HSE06 predicts that intermetallic ZrFeCo4 (F-43m) (-3.6% biaxial strain parallel to (001), zero out-of-plane strain) has a density of states within about 0.2 eV of the Fermi level of 0.381 states/eV per atom, a spin polarisation near the Fermi level of -15.14 % and a largest spin moment on one atom of 3.206 μB.
r²SCAN+SOC predicts that the hafnium vanadium silicide HfVSi (P-62m) has a density of states within about 0.2 eV of the Fermi level of 0.921 states/eV per atom, a largest spin moment on one atom of 1.216 μB and a largest orbital moment on one atom, in size of 0.072 μB.
PBEsol predicts that Ca2Cr2O5 (P4/mmm) (remark: not the ground state) has a density of states within about 0.2 eV of the Fermi level of 0.599 states/eV per atom, a spin polarisation near the Fermi level of 85.91 %, a shear modulus (Hill average) of 55.15 GPa, a Young's modulus (Hill average) of 145.8 GPa, an elastic constant C11 of 248.8 GPa and an elastic constant C12 of 189.6 GPa.
BLYP predicts that CaCuO2 (P4/mmm) (+5.4% shear strain between [001] and [100]) has a density of states within about 0.2 eV of the Fermi level of 0.191 states/eV per atom, a mean Fermi velocity of 6.374 10⁵ m/s, an energy relative to the unstrained cell of 3.797 meV/atom and a shear stress of 1.797 GPa.
r²SCAN predicts that the calcium vanadium sulfide CaVS3 (Cmc2_1) has a density of states within about 0.2 eV of the Fermi level of 0.355 states/eV per atom, a spin polarisation near the Fermi level of 66.80 % and a largest spin moment on one atom of 0.935 μB.
LDA gives the potassium manganese fluoride KMn2F7 (Cmmm) a density of states within about 0.2 eV of the Fermi level of 0.189 states/eV per atom, a spin polarisation near the Fermi level of 100 % and a largest spin moment on one atom of 3.647 μB.
LDA predicts that Hf2VS2Se4 (Cm) (at the lattice parameters of Hf2TaS2Se4) has a density of states within about 0.2 eV of the Fermi level of 0.510 states/eV per atom, a spin polarisation near the Fermi level of 82.35 % and a largest spin moment on one atom of 1.153 μB.
r²SCAN predicts that the manganese telluride MnTe (P4_2/mnm) (at the lattice parameters of ZnTe) has a density of states within about 0.2 eV of the Fermi level of 0.554 states/eV per atom, a spin polarisation near the Fermi level of -56.54 % and a largest spin moment on one atom of 4.254 μB. In experiments on MnTe (P63/mmc), the ordered moment is 4.62 μB (for Mn, at 2 K, by neutron diffraction, on a single crystal).
PBEsol predicts that Li8Zn (I4/mmm) (remark: doubtful: the k-mesh, or the interpolation on it, may be too coarse) has a density of states within about 0.2 eV of the Fermi level of 0.413 states/eV per atom.
r²SCAN-L predicts that the tantalum rhodium boride TaRh2B4 (Immm) has a density of states within about 0.2 eV of the Fermi level of 0.226 states/eV per atom.
PBEsol predicts that tetragonal MoB (uniaxial strain ∥ [001]: +1%) has a density of states within about 0.2 eV of the Fermi level of 0.331 states/eV per atom, an energy relative to the unstrained cell of 1.473 meV/atom and a uniaxial stress, positive in tension of 4.738 GPa.
HLE17 predicts that the zirconium tantalum chromium carbide ZrTaCr2C4 (R-3m) has a density of states within about 0.2 eV of the Fermi level of 0.325 states/eV per atom, a spin polarisation near the Fermi level of 54.39 % and a largest spin moment on one atom of 2.698 μB.
WC predicts that intermetallic USn (Pm-3m) has a density of states within about 0.2 eV of the Fermi level of 2.554 states/eV per atom, a mean Fermi velocity of 1.515 10⁵ m/s, a spin polarisation near the Fermi level of 67.56 % and a largest spin moment on one atom of 2.426 μB.
rev-vdW-DF2 predicts that the calcium iridium indium germanide Ca2Ir4InGe3 (P-4m2) has a density of states within about 0.2 eV of the Fermi level of 0.441 states/eV per atom.
SCAN+rVV10 gives the zirconium telluride ZrTe2 (P6_3mc) a density of states within about 0.2 eV of the Fermi level of 0.271 states/eV per atom.
r²SCAN gives PdAgZnCd (F-43m) a density of states within about 0.2 eV of the Fermi level of 0.297 states/eV per atom, a mean Fermi velocity of 12.49 10⁵ m/s, a shear modulus (Hill average) of 17.39 GPa, a Young's modulus (Hill average) of 49.73 GPa, an elastic constant C11 of 121.6 GPa and an elastic constant C12 of 116.0 GPa.